Formula & Symmetry & Theory & Remark & Result & observed \\
\hline
AgBiP2Se6 & R3, no. 146 & r2SCAN, static, by perturbation theory & - & powder-averaged static SHG coefficient 55.35 pm/V; static SHG d_max (parallel polarizations) 78.88 pm/V & - \\
Ni5Al6O14 & P-1, no. 2 & DFT-r2SCAN & - & ρ_calc 4.91 g/cc; E_hull (compound itself excluded from the hull) 48 meV per atom; atomization energy per atom 5.80 eV per atom & - \\
Mo2CH (10-14) & R-3m, no. 166 & DFT-r2SCAN & - & work function φ 4.09 eV & - \\
MgAl2SiN4 & Pmn21, no. 31 & DFT-HSE06 & - & magnetization M 0.00 Bohr magnetons per atom & - \\
AlB2-type YB2 & - & r2SCAN, at 300 K with vibrations & - & phonon-corrected volume V at 300 K from the r2SCAN meta-GGA 12.28 Å³/atom & volume 12.12 Å³/atom (diffraction) \\
CsCrVO3F3 & Pnma, no. 62 & r2SCAN+U & the magnetic order is undecided & magnetization M 0.33 Bohr magnetons per atom & - \\
SmPd4Au4 & I4/mmm & DFT-r2SCAN & - & ρ_calc 14.52 g/cc; E_hull (compound itself excluded from the hull) 30 meV per atom; density of states at the Fermi level 0.30 per eV per atom & - \\
Ba2La4CuPtO10 & Cmmm, no. 65 & Boltzmann equation in r2SCAN+U & without scattering by spins & maximum-to-minimum directional phonon thermal conductivity ratio at 300 K from r²SCAN+U 1.2; smallest principal value of the r2SCAN+U lattice thermal conductivity tensor at 300 K 2.35 W/mK; average lattice thermal conductivity at 300 K from the Boltzmann transport equation with r2SCAN+U 2.54 W/mK & - \\